Relaxed structures from a DFT study of Au on Mo's site in MoTe2 (P63/mmc)

They can include metastable forms and reference structures, such as a clean host or a free molecule. Learned potentials proposed many of the starting structures, and made any amorphous part.

A periodic cell (AuMo37Te76, charge -3), relaxed in r2SCAN+rVV10:
114
Lattice="-12.3977 -9.2029 0 -14.1688 6.1353 0 -7.0844 0 -14.1809" pbc="T T T"
Te -28.219 -2.104 -12.492
Te -10.682 -2.094 -12.471
Te -21.223 -1.972 -12.469
Te -17.697 -1.986 -12.478
Te -12.45 0.968 -12.501
Te -17.619 4.057 -12.481
Te -17.521 -8.202 -12.394
Te -26.499 -5.141 -12.407
Te -22.954 -5.113 -12.401
Te -15.953 -5.122 -12.398
Te -19.457 -5.019 -12.416
Te -14.182 -2.064 -12.413
Te -24.726 -2.045 -12.433
Te -26.565 0.987 -12.427
Te -15.924 1.023 -12.443
Te -9.005 0.991 -12.39
Te -23.013 1.056 -12.433
Te -19.462 1.057 -12.422
Te -21.229 4.115 -12.401
Au -19.46 -8.063 -10.621
Mo -15.683 -7.198 -10.635
Mo -28.291 -4.108 -10.636
Mo -24.73 -4.08 -10.637
Mo -14.159 -4.113 -10.636
Mo -21.241 -3.934 -10.644
Mo -17.671 -3.934 -10.642
Mo -8.982 -1.158 -10.631
Mo -26.519 -1.08 -10.638
Mo -22.977 -0.972 -10.638
Mo -19.449 -0.997 -10.639
Mo -15.958 -0.99 -10.637
Mo -12.397 -1.023 -10.634
Mo -24.819 2.041 -10.635
Mo -14.141 1.979 -10.635
Mo -10.839 2.016 -10.634
Mo -21.242 2.064 -10.634
Mo -17.658 2.067 -10.636
Mo -19.313 4.99 -10.632
Te -17.508 -8.212 -8.863
Te -22.948 -5.108 -8.876
Te -15.958 -5.12 -8.879
Te -19.456 -5.037 -8.889
Te -14.185 -2.065 -8.857
Te -9.016 0.983 -8.863
Te -19.46 1.052 -8.851
Te -21.229 4.111 -8.864
Te -14.099 4.062 -8.865
Te -12.397 -5.152 -8.845
Te -28.217 -2.103 -8.781
Te -10.686 -2.098 -8.797
Te -24.726 -2.045 -8.841
Te -21.22 -1.978 -8.813
Te -17.7 -1.99 -8.801
Te -15.926 1.021 -8.831
Te -12.451 0.967 -8.768
Te -23.014 1.053 -8.838
Te -17.616 4.054 -8.79
Te -19.481 -7.158 -5.36
Te -21.252 -4.086 -5.364
Te -17.708 -4.089 -5.363
Te -15.933 -7.155 -5.343
Te -12.395 -7.153 -5.331
Te -24.796 -4.086 -5.342
Te -14.166 -4.088 -5.342
Te -10.633 -4.094 -5.335
Te -23.028 -1.021 -5.339
Te -19.483 -1.02 -5.347
Te -15.934 -1.022 -5.339
Te -12.399 -1.029 -5.336
Te -8.859 -1.028 -5.349
Te -5.311 -1.025 -5.349
Te -21.259 2.041 -5.348
Te -17.712 2.044 -5.341
Te -10.629 2.047 -5.349
Te -14.171 2.05 -5.338
Te -15.934 5.113 -5.338
Mo -19.479 -5.107 -3.563
Mo -17.711 -2.048 -3.55
Mo -7.085 -2.049 -3.551
Mo -8.855 1.022 -3.556
Mo -5.313 1.023 -3.553
Mo -14.168 -8.181 -3.539
Mo -23.021 -5.11 -3.548
Mo -15.939 -5.106 -3.546
Mo -12.401 -5.106 -3.53
Mo -8.858 -5.112 -3.54
Mo -24.793 -2.046 -3.536
Mo -21.252 -2.047 -3.548
Mo -14.169 -2.049 -3.536
Mo -10.625 -2.048 -3.54
Mo -19.486 1.025 -3.545
Mo -15.94 1.025 -3.541
Mo -12.4 1.024 -3.546
Mo -17.71 4.09 -3.544
Mo -14.166 4.091 -3.537
Te -21.245 -4.094 -1.755
Te -19.48 -1.023 -1.752
Te -8.85 -1.02 -1.752
Te -5.317 -1.022 -1.753
Te -10.623 2.044 -1.755
Te -7.085 2.051 -1.761
Te -15.945 -7.154 -1.749
Te -12.398 -7.157 -1.734
Te -24.79 -4.092 -1.739
Te -17.714 -4.091 -1.75
Te -14.171 -4.09 -1.726
Te -10.629 -4.089 -1.727
Te -7.087 -4.088 -1.742
Te -23.02 -1.024 -1.741
Te -15.945 -1.023 -1.745
Te -12.397 -1.019 -1.742
Te -17.715 2.044 -1.747
Te -14.168 2.045 -1.739
Te -15.941 5.112 -1.739

A periodic cell (AuMo37Te76, charge -2, atomic moments summing to 0.9 μB), relaxed in r2SCAN+rVV10:
114
Lattice="-12.3977 -9.2029 0 -14.1688 6.1353 0 -7.0844 0 -14.1809" pbc="T T T"
Te -19.479 -4.919 -12.563
Te -28.233 -2.126 -12.501
Te -21.244 -1.957 -12.49
Te -17.705 -1.954 -12.524
Te -12.443 0.954 -12.487
Te -17.652 4.062 -12.457
Te -26.526 -5.156 -12.41
Te -16.002 -5.165 -12.363
Te -22.999 -5.132 -12.429
Te -14.189 -2.084 -12.416
Te -10.667 -2.088 -12.445
Te -24.747 -2.049 -12.428
Te -26.578 0.981 -12.431
Te -23.027 1.049 -12.433
Te -15.932 1.014 -12.444
Te -19.48 1.061 -12.421
Te -21.246 4.109 -12.377
Te -17.589 -8.196 -12.325
Te -8.93 1.03 -12.315
Mo -21.271 -3.949 -10.702
Mo -17.745 -3.876 -10.678
Mo -19.45 -1.004 -10.656
Mo -15.675 -7.281 -10.607
Mo -28.302 -4.119 -10.624
Mo -24.756 -4.097 -10.644
Mo -14.166 -4.13 -10.637
Mo -26.548 -1.073 -10.635
Mo -8.969 -1.15 -10.589
Mo -22.991 -0.978 -10.639
Mo -15.968 -1.015 -10.642
Mo -12.411 -1.042 -10.626
Mo -24.829 2.022 -10.628
Mo -14.151 1.972 -10.636
Mo -10.83 2.009 -10.619
Mo -21.264 2.052 -10.621
Mo -17.669 2.051 -10.634
Mo -19.345 4.974 -10.586
Au -19.451 -7.976 -10.471
Te -19.468 -5.171 -9.076
Te -22.96 -5.104 -8.881
Te -16.022 -5.137 -8.916
Te -14.203 -2.085 -8.854
Te -19.472 1.031 -8.852
Te -14.108 4.044 -8.858
Te -17.459 -8.294 -8.762
Te -12.418 -5.161 -8.837
Te -24.739 -2.056 -8.849
Te -10.702 -2.118 -8.787
Te -21.223 -2.011 -8.838
Te -17.721 -1.989 -8.792
Te -9.061 0.939 -8.774
Te -23.03 1.029 -8.825
Te -15.933 0.999 -8.833
Te -12.463 0.955 -8.765
Te -17.615 4.018 -8.777
Te -21.246 4.072 -8.823
Te -28.201 -2.13 -8.744
Te -19.478 -7.159 -5.356
Te -21.251 -4.088 -5.355
Te -17.713 -4.089 -5.359
Te -15.932 -7.154 -5.337
Te -12.394 -7.15 -5.328
Te -24.797 -4.086 -5.339
Te -14.169 -4.087 -5.34
Te -10.632 -4.094 -5.332
Te -23.026 -1.025 -5.339
Te -19.484 -1.018 -5.343
Te -15.935 -1.02 -5.336
Te -12.4 -1.027 -5.333
Te -8.857 -1.03 -5.342
Te -5.309 -1.031 -5.34
Te -21.256 2.04 -5.345
Te -17.711 2.044 -5.334
Te -10.63 2.049 -5.342
Te -14.172 2.052 -5.333
Te -15.934 5.111 -5.331
Mo -19.48 -5.112 -3.555
Mo -8.853 1.023 -3.553
Mo -14.165 -8.181 -3.537
Mo -23.022 -5.108 -3.545
Mo -15.943 -5.105 -3.546
Mo -12.403 -5.104 -3.527
Mo -8.855 -5.115 -3.541
Mo -7.084 -2.052 -3.544
Mo -24.793 -2.045 -3.536
Mo -21.253 -2.047 -3.544
Mo -17.713 -2.046 -3.548
Mo -14.171 -2.048 -3.535
Mo -10.625 -2.047 -3.537
Mo -19.486 1.024 -3.54
Mo -15.939 1.025 -3.536
Mo -12.4 1.025 -3.543
Mo -5.313 1.02 -3.549
Mo -17.707 4.09 -3.536
Mo -14.165 4.092 -3.532
Te -21.246 -4.095 -1.751
Te -10.623 2.045 -1.751
Te -7.084 2.048 -1.755
Te -15.942 -7.154 -1.747
Te -12.396 -7.155 -1.734
Te -24.789 -4.089 -1.736
Te -17.715 -4.089 -1.747
Te -14.177 -4.088 -1.728
Te -10.624 -4.089 -1.731
Te -7.089 -4.092 -1.738
Te -23.022 -1.025 -1.739
Te -19.481 -1.024 -1.749
Te -15.946 -1.023 -1.743
Te -12.398 -1.019 -1.741
Te -8.85 -1.018 -1.75
Te -5.316 -1.023 -1.747
Te -17.715 2.045 -1.74
Te -14.167 2.046 -1.735
Te -15.939 5.116 -1.733

A periodic cell (AuMo37Te76, atomic moments summing to 1.2 μB), relaxed in r2SCAN+rVV10 with forces of up to 0.18 eV/Å left:
114
Lattice="-12.3977 -9.2029 0 -14.1688 6.1353 0 -7.0844 0 -14.1809" pbc="T T T"
Te -23.094 -5.108 -12.473
Te -19.525 -4.947 -12.457
Te -28.265 -2.109 -12.505
Te -21.29 -1.966 -12.498
Te -17.733 -1.95 -12.547
Te -12.474 0.981 -12.482
Te -17.693 4.063 -12.453
Te -15.982 -5.151 -12.401
Te -26.584 -5.142 -12.417
Te -14.207 -2.058 -12.423
Te -10.685 -2.064 -12.446
Te -24.792 -2.028 -12.431
Te -26.59 1.006 -12.437
Te -19.522 1.048 -12.417
Te -15.969 1.018 -12.44
Te -23.051 1.057 -12.442
Te -21.278 4.129 -12.377
Te -17.604 -8.191 -12.329
Te -8.978 1.052 -12.319
Mo -24.811 -4.082 -10.651
Mo -21.387 -3.977 -10.712
Mo -17.72 -3.881 -10.706
Mo -19.493 -1.042 -10.662
Mo -15.709 -7.252 -10.615
Mo -28.348 -4.1 -10.626
Mo -14.181 -4.106 -10.645
Mo -8.988 -1.093 -10.591
Mo -26.586 -1.047 -10.639
Mo -23.012 -0.973 -10.645
Mo -16.009 -1.028 -10.647
Mo -12.429 -1.016 -10.629
Mo -24.834 2.037 -10.631
Mo -17.717 2.044 -10.634
Mo -14.187 1.988 -10.637
Mo -21.302 2.061 -10.62
Mo -10.849 2.082 -10.631
Mo -19.384 5.011 -10.586
Au -19.48 -7.844 -10.464
Te -19.516 -5.221 -9.165
Te -23.049 -5.081 -8.854
Te -16.019 -5.12 -8.911
Te -14.223 -2.064 -8.857
Te -24.781 -2.037 -8.857
Te -19.514 1.011 -8.862
Te -14.161 4.062 -8.857
Te -17.473 -8.284 -8.772
Te -12.435 -5.136 -8.838
Te -10.719 -2.099 -8.789
Te -21.264 -2.033 -8.846
Te -17.757 -2.011 -8.793
Te -23.056 1.03 -8.823
Te -15.967 0.997 -8.839
Te -12.483 0.986 -8.777
Te -9.108 0.971 -8.788
Te -17.654 4.019 -8.78
Te -21.281 4.093 -8.817
Te -28.235 -2.11 -8.748
Te -19.476 -7.157 -5.357
Te -21.246 -4.088 -5.351
Te -17.71 -4.091 -5.351
Te -15.929 -7.152 -5.336
Te -12.391 -7.153 -5.335
Te -24.795 -4.084 -5.343
Te -14.168 -4.087 -5.34
Te -10.627 -4.093 -5.333
Te -23.023 -1.022 -5.338
Te -19.481 -1.018 -5.343
Te -15.935 -1.019 -5.339
Te -12.398 -1.025 -5.335
Te -8.856 -1.027 -5.345
Te -5.306 -1.028 -5.343
Te -21.254 2.041 -5.342
Te -17.708 2.044 -5.337
Te -14.171 2.053 -5.337
Te -10.63 2.051 -5.343
Te -15.933 5.112 -5.334
Mo -19.478 -5.114 -3.552
Mo -8.851 1.025 -3.556
Mo -5.312 1.022 -3.551
Mo -14.161 -8.179 -3.54
Mo -23.021 -5.106 -3.549
Mo -15.94 -5.107 -3.542
Mo -12.399 -5.11 -3.536
Mo -8.853 -5.114 -3.539
Mo -24.792 -2.045 -3.54
Mo -21.249 -2.046 -3.546
Mo -17.711 -2.046 -3.55
Mo -14.169 -2.046 -3.538
Mo -10.625 -2.045 -3.54
Mo -7.082 -2.048 -3.549
Mo -19.482 1.025 -3.543
Mo -15.937 1.026 -3.54
Mo -12.399 1.027 -3.546
Mo -17.705 4.091 -3.541
Mo -14.163 4.095 -3.537
Te -21.247 -4.094 -1.754
Te -19.477 -1.022 -1.75
Te -8.848 -1.016 -1.755
Te -5.313 -1.022 -1.752
Te -10.621 2.048 -1.755
Te -7.083 2.046 -1.757
Te -15.94 -7.158 -1.75
Te -12.392 -7.157 -1.739
Te -24.788 -4.088 -1.741
Te -17.715 -4.088 -1.748
Te -14.169 -4.09 -1.738
Te -10.625 -4.09 -1.74
Te -7.083 -4.089 -1.743
Te -23.019 -1.026 -1.743
Te -15.945 -1.021 -1.748
Te -12.397 -1.015 -1.749
Te -17.71 2.047 -1.745
Te -14.165 2.05 -1.741
Te -15.937 5.117 -1.739

A periodic cell (AuMo37Te76, charge +2, atomic moments summing to 0.9 μB), relaxed in r2SCAN+rVV10:
114
Lattice="-12.3977 -9.2029 0 -14.1688 6.1353 0 -7.0844 0 -14.1809" pbc="T T T"
Te -28.252 -2.064 -12.491
Te -10.669 -2.063 -12.493
Te -21.228 -1.957 -12.496
Te -17.692 -1.967 -12.501
Te -12.429 1.004 -12.503
Te -17.635 4.08 -12.502
Te -26.536 -5.104 -12.415
Te -23.005 -5.089 -12.433
Te -15.911 -5.096 -12.435
Te -24.76 -2.021 -12.435
Te -14.156 -2.033 -12.411
Te -26.546 1.027 -12.437
Te -23.015 1.046 -12.432
Te -19.459 1.049 -12.411
Te -15.919 1.039 -12.432
Te -21.234 4.1 -12.435
Te -17.585 -8.224 -12.347
Te -19.462 -4.974 -12.345
Te -8.935 0.982 -12.331
Mo -15.729 -7.151 -10.636
Au -19.445 -7.132 -10.637
Mo -28.338 -4.072 -10.636
Mo -24.765 -4.059 -10.635
Mo -14.14 -4.094 -10.635
Mo -21.319 -3.899 -10.635
Mo -17.598 -3.908 -10.636
Mo -8.94 -1.169 -10.636
Mo -26.542 -1.023 -10.635
Mo -22.981 -0.999 -10.635
Mo -19.45 -1.031 -10.634
Mo -15.959 -1.004 -10.635
Mo -12.36 -0.986 -10.635
Mo -14.129 2.026 -10.636
Mo -24.796 2.073 -10.636
Mo -21.251 2.066 -10.634
Mo -17.668 2.097 -10.635
Mo -10.8 2.056 -10.637
Mo -19.364 4.968 -10.636
Te -17.587 -8.225 -8.927
Te -19.461 -4.977 -8.928
Te -14.156 -2.032 -8.859
Te -19.457 1.049 -8.857
Te -8.937 0.983 -8.944
Te -14.14 4.099 -8.857
Te -23.007 -5.089 -8.838
Te -15.912 -5.097 -8.836
Te -12.377 -5.109 -8.834
Te -28.253 -2.064 -8.78
Te -10.669 -2.064 -8.778
Te -24.759 -2.021 -8.835
Te -21.228 -1.957 -8.774
Te -17.691 -1.969 -8.77
Te -23.016 1.046 -8.837
Te -15.918 1.039 -8.839
Te -12.428 1.005 -8.769
Te -21.235 4.103 -8.835
Te -17.636 4.081 -8.77
Te -19.481 -7.158 -5.348
Te -15.94 -7.159 -5.342
Te -12.396 -7.157 -5.338
Te -24.797 -4.089 -5.339
Te -21.252 -4.088 -5.344
Te -17.71 -4.091 -5.345
Te -14.169 -4.089 -5.339
Te -10.627 -4.094 -5.335
Te -23.027 -1.021 -5.336
Te -19.483 -1.018 -5.338
Te -15.936 -1.021 -5.339
Te -12.4 -1.026 -5.336
Te -8.857 -1.02 -5.345
Te -5.312 -1.021 -5.343
Te -21.258 2.041 -5.342
Te -17.712 2.045 -5.34
Te -10.624 2.045 -5.346
Te -14.171 2.051 -5.338
Te -15.936 5.112 -5.335
Mo -7.086 -2.047 -3.55
Mo -14.167 -8.178 -3.544
Mo -23.023 -5.113 -3.547
Mo -19.48 -5.115 -3.55
Mo -15.94 -5.113 -3.545
Mo -12.399 -5.115 -3.54
Mo -8.855 -5.114 -3.539
Mo -24.797 -2.045 -3.541
Mo -21.254 -2.044 -3.544
Mo -17.71 -2.045 -3.547
Mo -14.17 -2.047 -3.54
Mo -10.625 -2.045 -3.544
Mo -19.484 1.026 -3.544
Mo -15.939 1.024 -3.543
Mo -12.397 1.026 -3.548
Mo -8.853 1.025 -3.549
Mo -5.315 1.025 -3.546
Mo -17.71 4.091 -3.545
Mo -14.167 4.091 -3.538
Te -21.25 -4.093 -1.755
Te -17.712 -4.091 -1.75
Te -19.48 -1.021 -1.751
Te -12.397 -1.018 -1.752
Te -8.852 -1.02 -1.753
Te -5.318 -1.023 -1.755
Te -10.625 2.044 -1.753
Te -7.085 2.047 -1.751
Te -15.94 -7.158 -1.748
Te -12.398 -7.158 -1.742
Te -24.792 -4.09 -1.745
Te -14.169 -4.092 -1.744
Te -10.629 -4.09 -1.744
Te -7.084 -4.088 -1.747
Te -23.026 -1.026 -1.743
Te -15.943 -1.021 -1.747
Te -17.711 2.046 -1.749
Te -14.167 2.044 -1.745
Te -15.941 5.117 -1.745

A periodic cell (AuMo37Te76, charge -1, atomic moments summing to 1.6 μB), relaxed in r2SCAN+rVV10:
114
Lattice="-12.3977 -9.2029 0 -14.1688 6.1353 0 -7.0844 0 -14.1809" pbc="T T T"
Te -28.262 -2.109 -12.508
Te -10.734 -2.086 -12.463
Te -21.282 -1.951 -12.49
Te -17.768 -1.951 -12.517
Te -12.512 0.97 -12.514
Te -17.685 4.057 -12.471
Te -17.568 -8.234 -12.416
Te -26.57 -5.14 -12.417
Te -23.039 -5.109 -12.403
Te -16.035 -5.131 -12.368
Te -14.243 -2.064 -12.414
Te -24.791 -2.036 -12.421
Te -26.628 0.999 -12.44
Te -15.98 1.022 -12.436
Te -9.061 0.992 -12.409
Te -23.081 1.053 -12.434
Te -19.527 1.059 -12.414
Te -21.3 4.104 -12.42
Te -19.529 -5.066 -12.251
Au -19.506 -7.938 -10.638
Mo -15.734 -7.258 -10.635
Mo -28.347 -4.104 -10.635
Mo -24.816 -4.083 -10.635
Mo -14.205 -4.111 -10.634
Mo -21.349 -3.876 -10.635
Mo -17.742 -3.832 -10.633
Mo -9.012 -1.137 -10.638
Mo -26.589 -1.045 -10.634
Mo -23.022 -0.975 -10.634
Mo -19.509 -1.005 -10.635
Mo -16.03 -1.012 -10.636
Mo -12.461 -1.016 -10.636
Mo -24.882 2.035 -10.634
Mo -14.191 1.989 -10.636
Mo -10.899 2.003 -10.637
Mo -21.318 2.07 -10.636
Mo -17.715 2.064 -10.635
Mo -19.409 4.993 -10.636
Te -19.528 -5.056 -9.005
Te -17.571 -8.233 -8.857
Te -23.039 -5.11 -8.868
Te -16.033 -5.133 -8.9
Te -14.242 -2.062 -8.856
Te -9.061 0.993 -8.868
Te -19.527 1.061 -8.857
Te -21.302 4.105 -8.853
Te -14.172 4.062 -8.853
Te -12.458 -5.136 -8.828
Te -28.263 -2.11 -8.763
Te -10.731 -2.085 -8.808
Te -24.792 -2.037 -8.848
Te -21.281 -1.951 -8.779
Te -17.765 -1.948 -8.752
Te -15.978 1.022 -8.835
Te -12.51 0.97 -8.758
Te -23.079 1.054 -8.835
Te -17.686 4.057 -8.8
Te -19.478 -7.157 -5.354
Te -21.249 -4.088 -5.353
Te -17.709 -4.09 -5.351
Te -10.628 2.046 -5.351
Te -15.933 -7.156 -5.338
Te -12.395 -7.158 -5.332
Te -24.797 -4.087 -5.342
Te -14.169 -4.088 -5.34
Te -10.63 -4.093 -5.335
Te -23.03 -1.021 -5.334
Te -19.483 -1.016 -5.34
Te -15.934 -1.02 -5.336
Te -12.4 -1.028 -5.336
Te -8.858 -1.028 -5.347
Te -5.311 -1.026 -5.344
Te -21.259 2.042 -5.342
Te -17.713 2.044 -5.338
Te -14.173 2.051 -5.339
Te -15.936 5.111 -5.335
Mo -23.021 -5.111 -3.551
Mo -19.478 -5.11 -3.553
Mo -8.853 1.023 -3.556
Mo -14.166 -8.181 -3.538
Mo -15.939 -5.107 -3.543
Mo -12.401 -5.111 -3.538
Mo -8.859 -5.111 -3.536
Mo -24.795 -2.047 -3.535
Mo -21.252 -2.045 -3.547
Mo -17.711 -2.046 -3.548
Mo -14.17 -2.049 -3.536
Mo -10.626 -2.046 -3.54
Mo -7.086 -2.048 -3.548
Mo -19.487 1.026 -3.541
Mo -15.94 1.026 -3.54
Mo -12.4 1.026 -3.549
Mo -5.315 1.023 -3.55
Mo -17.71 4.09 -3.542
Mo -14.166 4.092 -3.538
Te -21.248 -4.094 -1.755
Te -19.48 -1.023 -1.75
Te -8.851 -1.018 -1.752
Te -5.317 -1.023 -1.752
Te -10.623 2.043 -1.757
Te -7.086 2.048 -1.758
Te -15.944 -7.155 -1.749
Te -12.397 -7.157 -1.737
Te -24.788 -4.095 -1.743
Te -17.712 -4.089 -1.747
Te -14.167 -4.093 -1.734
Te -10.632 -4.09 -1.736
Te -7.088 -4.088 -1.741
Te -23.02 -1.025 -1.741
Te -15.944 -1.022 -1.745
Te -12.398 -1.016 -1.749
Te -17.714 2.045 -1.745
Te -14.166 2.045 -1.742
Te -15.94 5.112 -1.74

A periodic cell (AuMo17Te36, charge -1, atomic moments summing to 1.6 μB), relaxed in r2SCAN+rVV10 with forces of up to 0.11 eV/Å left:
54
Lattice="10.6266 0 0 5.3133 9.2029 0 0 0 14.1809" pbc="T T T"
Te 8.872 7.139 1.623
Te 12.295 7.104 1.619
Te 5.258 0.957 1.659
Te 7.018 4.095 1.721
Te 1.778 0.896 1.782
Te 8.729 0.947 1.779
Te 3.464 4.052 1.808
Te 10.503 4.138 1.797
Te 5.279 7.162 1.775
Mo 6.894 2.042 3.494
Mo 5.287 5.096 3.527
Mo 8.709 5.252 3.538
Mo 7.224 8.012 3.54
Mo 13.959 8.034 3.483
Mo 10.605 8.115 3.53
Mo 3.615 1.929 3.555
Mo 12.32 5.253 3.558
Au 11.252 2.384 3.652
Te 8.893 1.049 5.055
Te 3.487 4.068 5.292
Te 7.022 4.069 5.318
Te 5.253 7.179 5.263
Te 1.895 0.843 5.401
Te 5.332 0.962 5.387
Te 10.518 4.257 5.377
Te 8.887 7.145 5.45
Te 12.355 7.19 5.429
Te 3.538 2.037 8.831
Te 7.082 2.034 8.834
Te 10.618 2.033 8.829
Te 5.303 5.104 8.831
Te 8.839 5.099 8.844
Te 12.392 5.102 8.832
Te 7.071 8.164 8.842
Te 14.164 8.178 8.833
Te 10.621 8.175 8.851
Mo 1.769 1.016 10.626
Mo 5.311 1.026 10.634
Mo 8.852 1.018 10.634
Mo 3.537 4.083 10.629
Mo 7.072 4.08 10.634
Mo 10.623 4.081 10.626
Mo 5.304 7.149 10.634
Mo 8.847 7.148 10.635
Mo 12.402 7.148 10.631
Te 3.531 2.038 12.428
Te 7.082 2.035 12.435
Te 10.623 2.035 12.425
Te 5.298 5.102 12.433
Te 8.846 5.095 12.424
Te 12.389 5.096 12.425
Te 7.073 8.171 12.425
Te 10.623 8.171 12.415
Te 14.162 8.175 12.432

A periodic cell (AuMo37Te76, charge +1, atomic moments summing to 2 μB), relaxed in r2SCAN+rVV10:
114
Lattice="-12.3977 -9.2029 0 -14.1688 6.1353 0 -7.0844 0 -14.1809" pbc="T T T"
Te -19.504 -4.901 -12.491
Te -28.285 -2.104 -12.497
Te -21.288 -1.946 -12.525
Te -17.731 -1.937 -12.549
Te -12.492 0.977 -12.489
Te -17.715 4.073 -12.455
Te -26.59 -5.131 -12.423
Te -23.063 -5.131 -12.441
Te -15.972 -5.141 -12.427
Te -14.214 -2.056 -12.426
Te -10.699 -2.073 -12.442
Te -24.804 -2.041 -12.442
Te -26.598 0.998 -12.443
Te -23.062 1.046 -12.441
Te -15.97 1.033 -12.44
Te -19.523 1.053 -12.42
Te -21.293 4.112 -12.385
Te -17.64 -8.176 -12.328
Te -9.001 1.019 -12.34
Mo -21.347 -3.919 -10.71
Mo -17.693 -3.882 -10.715
Mo -19.502 -1.037 -10.663
Mo -15.745 -7.223 -10.621
Mo -28.363 -4.101 -10.628
Mo -24.814 -4.084 -10.647
Mo -14.192 -4.108 -10.648
Mo -26.591 -1.052 -10.64
Mo -8.99 -1.11 -10.588
Mo -23.029 -1 -10.648
Mo -16.009 -1.016 -10.646
Mo -12.444 -1.019 -10.627
Mo -24.844 2.024 -10.631
Mo -21.309 2.05 -10.622
Mo -14.187 2.012 -10.634
Mo -10.86 2.016 -10.617
Mo -17.721 2.054 -10.635
Mo -19.42 5.018 -10.592
Au -19.524 -7.815 -10.46
Te -19.504 -5.199 -9.174
Te -23.021 -5.098 -8.875
Te -16.014 -5.109 -8.897
Te -14.233 -2.066 -8.854
Te -24.794 -2.046 -8.85
Te -19.513 1.013 -8.859
Te -14.172 4.075 -8.85
Te -17.505 -8.266 -8.784
Te -12.447 -5.142 -8.837
Te -28.262 -2.101 -8.759
Te -10.736 -2.114 -8.792
Te -21.267 -2.009 -8.82
Te -17.759 -2.009 -8.799
Te -9.127 0.935 -8.767
Te -23.066 1.017 -8.826
Te -15.972 1.01 -8.838
Te -12.513 0.977 -8.76
Te -17.68 4.033 -8.783
Te -21.291 4.075 -8.813
Te -19.478 -7.16 -5.356
Te -21.246 -4.092 -5.351
Te -15.931 -7.155 -5.336
Te -12.393 -7.156 -5.335
Te -24.795 -4.089 -5.342
Te -17.712 -4.094 -5.35
Te -14.169 -4.09 -5.339
Te -10.628 -4.096 -5.332
Te -23.024 -1.026 -5.338
Te -19.482 -1.021 -5.343
Te -15.936 -1.021 -5.339
Te -12.399 -1.027 -5.334
Te -8.858 -1.03 -5.341
Te -5.308 -1.03 -5.342
Te -21.255 2.038 -5.341
Te -17.709 2.042 -5.338
Te -10.63 2.049 -5.343
Te -14.171 2.051 -5.337
Te -15.934 5.11 -5.335
Mo -19.479 -5.117 -3.552
Mo -17.711 -2.048 -3.55
Mo -8.851 1.023 -3.555
Mo -5.314 1.02 -3.552
Mo -14.163 -8.182 -3.541
Mo -23.021 -5.108 -3.549
Mo -15.941 -5.109 -3.544
Mo -12.4 -5.113 -3.537
Mo -8.853 -5.117 -3.539
Mo -7.082 -2.05 -3.548
Mo -24.794 -2.047 -3.541
Mo -21.249 -2.049 -3.547
Mo -14.17 -2.047 -3.54
Mo -10.626 -2.048 -3.539
Mo -19.482 1.022 -3.544
Mo -15.938 1.025 -3.542
Mo -12.4 1.026 -3.546
Mo -17.707 4.089 -3.542
Mo -14.164 4.093 -3.538
Te -15.941 -7.16 -1.752
Te -21.247 -4.096 -1.754
Te -17.714 -4.091 -1.751
Te -19.478 -1.025 -1.752
Te -15.946 -1.022 -1.75
Te -8.849 -1.019 -1.755
Te -5.313 -1.024 -1.753
Te -10.622 2.045 -1.756
Te -7.083 2.043 -1.756
Te -12.394 -7.16 -1.742
Te -24.788 -4.091 -1.742
Te -14.17 -4.092 -1.742
Te -10.625 -4.094 -1.743
Te -7.082 -4.092 -1.745
Te -23.021 -1.032 -1.745
Te -12.398 -1.017 -1.75
Te -17.711 2.044 -1.747
Te -14.166 2.047 -1.743
Te -15.938 5.114 -1.741
